Compound  Symmetry  System  Method  Remark  Result  observed
BPt2  Pnnm  -  PBEsol  -  shear sound speed (polycrystalline) 1.927 km s⁻¹; Debye temperature derived from elastic moduli 276.5 K  -
AgGeIn2Sr  I4mm  -  r2SCAN  without LO-TO splitting  highest phonon wavenumber at q = 0 (without LO–TO splitting) 198 cm^-1  -
copper diphosphide  P21/c  -  r2SCAN  -  volume 16.0 A^3/atom  volume = 16.14 Å³/atom (diffraction)
GeLi2S2Se2Sr  C2  -2% biaxial strain in the (001) plane  r2SCAN  without LO-TO splitting  highest phonon wavenumber at q = 0 (without LO–TO splitting) 403 cm^-1  -
Cd4HgSSe4  R3m  +1.6% biaxial strain in the (0001) plane  HSE06  without LO-TO splitting  highest phonon wavenumber at q = 0 (without LO–TO splitting) 270 cm^-1  -
Si2TaTi  Amm2  -  rev-vdW-DF2  -  computed E_g 0.00 eV  -
CHf2N3Zr2  P4mm  -  r2SCAN  -  E_form -1.73 eV atom⁻¹  -
Ga2AlPAs2  P3m1  at 4 GPa  ωB97X  -  computed E_g 6.26 eV  -
CuPd  C2/m  -  PBEsol  -  volume 13.0 A^3/atom  CuPd (Pm-3m): volume = 13.34 Å³/atom (diffraction)
zinc-blende gallium(III) arsenide  -  +2.4% uniaxial strain along [111]  GFN1-xTB (tight binding)  -  energy relative to the unstrained structure 3.823 meV per atom; σ (uniaxial, tension positive) 2.119 GPa  -
Cs2SnTe4Zn  I-42m  -  HSE06  -  lowest optical phonon frequency at Γ (imaginary shown as negative) 36.46 cm^-1  -
Ca2FP  Pmmn  +3% biaxial strain in the (001) plane, other dimensions held  PBEsol+D3  without LO-TO splitting  highest phonon wavenumber at q = 0 (without LO–TO splitting) 320 cm^-1  -
BeZn4Se2Te3  Cm  -  PBEsol  -  volume 24.4 A^3/atom  -
IrPtW2  Pmm2  -  PBEsol  -  ρ(300 K) 12.1 micro-ohm cm  -
ScZrAu6  P4/mmm  -  optB88-vdW  -  computed E_g 0.00 eV  -
Co2LaMn2P4Y  C222  -  r2SCAN  -  E_form -0.94 eV atom⁻¹  -
BrCl4Cs2OTa  I4mm  -  r2SCAN  -  computed E_g 2.64 eV  -
LuP2Ta  P63/mmc  -  PBEsol  without LO-TO splitting  highest phonon wavenumber at q = 0 (without LO–TO splitting) 387 cm^-1  -
Hf3TaO  Pm-3m  -  PBEsol  -  compression modulus 172 GPa  -
BrHIY  R3m  -  rVV10  -  average electron effective mass 0.98 mₑ  -
CNNb2Ru2  Pm  on the lattice of Mo2Ru2CN  HISS  -  computed E_g 0.00 eV  -
AlSi2Y2  Immm  -  OFR2  -  volume 20.0 A^3/atom  volume = 20.17 Å³/atom (diffraction)
BrCl3Sn  Pmn21  -  rVV10  -  volume 31.6 A^3/atom  -
Cu2NbSi4Zr  P4mm  -  PET-OMAD-S (machine-learned potential)  -  G_VRH 88.07 GPa; isotropic Young's modulus in the Voigt–Reuss–Hill (VRH) scheme 218.9 GPa; elastic stiffness coefficient c11 236.0 GPa; elastic stiffness coefficient c12 116.6 GPa; elastic stiffness coefficient c13 93.87 GPa; elastic stiffness coefficient c33 203.4 GPa  -
HfSc2B6  P6/mmm  -  MS2  -  volume 9.9 A^3/atom  -
HgMgSe5Zn3  R3m  -  HSE06  -  E_form -0.85 eV atom⁻¹  -
InScAl2Sb4  I-4  -  PET-OMat-S (machine-learned potential)  -  volume 33.3 A^3/atom  -
CsHg2InSe4  I222  -  LDA  doubtful  hole eff. mass (directional harmonic avg.) 0.967 mₑ  -
scandium oxyorthosilicate  I41/amd  -  LDA  -  computed E_g 2.51 eV  -
MgYZn2Ga  I-4m2  -  r2SCAN  -  E_form -0.40 eV atom⁻¹  -
epsilon-tantalum mononitride  P-62m  at 8 GPa  rev-vdW-DF2  -  density of states N(E) averaged over approximately E_F ± 0.2 eV 0.091 states/eV per atom  -
C3NbTi5  P31m  -  SevenNet-0 (machine-learned potential)  -  G_VRH 62.09 GPa; isotropic Young's modulus in the Voigt–Reuss–Hill (VRH) scheme 162.1 GPa; maximum zone-centre vibrational frequency of the computational cell 654.4 cm^-1; enthalpy of mixing ΔH_mix from the P-3m1 end members Nb2C and Ti2C -11.58 meV per atom; ν (Hill average) 0.305; polycrystalline longitudinal elastic wave velocity v_l 6.613 km s⁻¹  -